Simulation summary

formula, symmetry, system, method, remark, result, experiment
Ir2PdZn3, "Cmmm, orthorhombic", -, DFT (PBEsol), -, lowest optical phonon at the zone centre (negative if imaginary) 50.48 cm⁻¹, -
wurtzite-stannite MgCu2SiSe4, -, -2.4% [010] uniaxial strain, DFT (r2SCAN), -, "energy relative to the unstrained cell 2.731 meV/atom; uniaxial stress, positive in tension -1.648 GPa", -
Si3Ge2Sn, "I-4m2, tetragonal", at 2 GPa, DFT (r2SCAN), -, calculated band gap 0.3 eV, -
half-Heusler ZrNiGe, F-43m, -, MS2, -, calculated smallest direct gap 1.085 eV, -
Ag2ZnGeTe4, I-42m, -, PET-OMat-S (machine-learned potential), -, volume 32 Å³/atom, -
Fe7Pt, "Im-3m, cubic", -, EAM (force field), -, longitudinal speed of sound in a polycrystal 5.533 km/s; transverse speed of sound in a polycrystal 2.884 km/s; elastic Debye temperature 425.3 K, -
Cu2GeS2Te, Imm2, -2% uniaxial strain along [010], SevenNet-l3i5 (machine-learned potential), without LO-TO splitting, top optical phonon 330 cm-1, -
NaLaTe2, R-3m, -, DFT (r2SCAN), -, mean electronic relative permittivity 6.291; long-wavelength refractive index (mean over directions) 2.508, -
KSrP, F-43m, -, DFT (PBEsol), -, Poisson's ratio (Hill average) 0.288; longitudinal speed of sound in a polycrystal 4.292 km/s; transverse speed of sound in a polycrystal 2.341 km/s; elastic Debye temperature 243.2 K, -
VGeSb, "I4mm, tetragonal", in the VGeAs lattice, DFT-LDA, -, density of states within about 0.2 eV of the Fermi level 0.415 states/eV per atom; mean Fermi velocity 3.486 10⁵ m/s, -
Sc3In3Ga2N8, "P2/m, monoclinic", -, PET-OMat-S+D3(BJ) (machine-learned potential), -, lowest optical phonon at the zone centre (negative if imaginary) 68.88 cm⁻¹, -
CdGeAsSb, Cc, -, DFT-LDA, -, lowest optical phonon at the zone centre (negative if imaginary) 39.01 cm⁻¹, -
Y2AuO2, "I4/mmm, tetragonal", -, DFT (PBEsol), -, volume 17 Å³/atom, -
MoO2Cl2, "Pmc21, orthorhombic", -, DD-r²SCANH+SOC, -, calculated band gap 4.4 eV, -
CaMg2H6, "P4/mmm, tetragonal", under biaxial strain of +1.6% in the (110) plane, DFT (r2SCAN), -, lowest optical phonon at the zone centre (negative if imaginary) 129.6 cm⁻¹; mean electronic relative permittivity 3.522; long-wavelength refractive index (mean over directions) 1.877, -
LiYSSe, "R3m, rhombohedral", -, DFT (r2SCAN), -, energy of formation -2.1 eV/atom, -
La3In2, I4/mmm, -, r²SCAN+SOC, -, volume 32 Å³/atom, -
MgBePH, "P3m1, trigonal", -, MACE-MPA-0 (machine-learned potential), -, energy of formation -0.3 eV/atom, -
Al3BN4, "P-43m, cubic", at 6 GPa, DFT (r2SCAN), -, calculated smallest direct gap 3.991 eV, -
SrPt3P, P4mm, -, PET-MAD-S 1.6 (machine-learned potential), -, elastic constant C44 60.70 GPa; Poisson's ratio (Hill average) 0.322; longitudinal speed of sound in a polycrystal 4.034 km/s; transverse speed of sound in a polycrystal 2.069 km/s; elastic Debye temperature 261.7 K, "SrPt3P (tetragonal distorted antiperovskite (antipolar), P4/nmm): Debye temperature 190 K (ceramic, calorimetric, specific heat in 9 T field)"
Sr2In2O5, "P4/mmm, tetragonal", -, hybrid DFT (HSE06), without LO-TO splitting, top optical phonon 735 cm-1, -
CuGaSeTe, Cc, -, DFT (PBEsol), -, volume 24 Å³/atom, -
Sr2BN2Cl, R-3m, -, DFT (PBEsol), without LO-TO splitting, top optical phonon 1741 cm-1, -
TlNbOBr4, C2, at 3 GPa, r²SCAN+rVV10, -, calculated band gap 1.0 eV, -
VNi6Bi, "P4/mmm, tetragonal", under biaxial strain of -1% in the (001) plane, DFT (r2SCAN), "doubtful: the average over energy may be far from the value at the Fermi level itself, and can even change the other way", density of states within about 0.2 eV of the Fermi level 0.738 states/eV per atom, -
Na4PdPtSe4, "Cm, monoclinic", -, r²SCAN+D3(BJ), -, mean electron mass 0.66 m_e, -
PtGe, P3m1, on the lattice of SnGe, BLYP, -, density of states within about 0.2 eV of the Fermi level 1.027 states/eV per atom, -
LiAg3Sr4As4, I-42m, -, DFT (r2SCAN), -, mean electron mass 0.09 m_e, -
Cs2TiBr6, "Fm-3m, cubic", -, MS-PBEl, -, calculated smallest direct gap 2.079 eV, -
Co5IrNi3, "P31m, trigonal", -, PET-OMat-S (machine-learned potential), -, bulk modulus 162 GPa, -
BaScAu2Ga2, "P-3m1, trigonal", -, DFT (r2SCAN), -, volume 23 Å³/atom, -
Ta3RuN4, P-3m1, -, optB88-vdW, -, density of states within about 0.2 eV of the Fermi level 0.538 states/eV per atom, -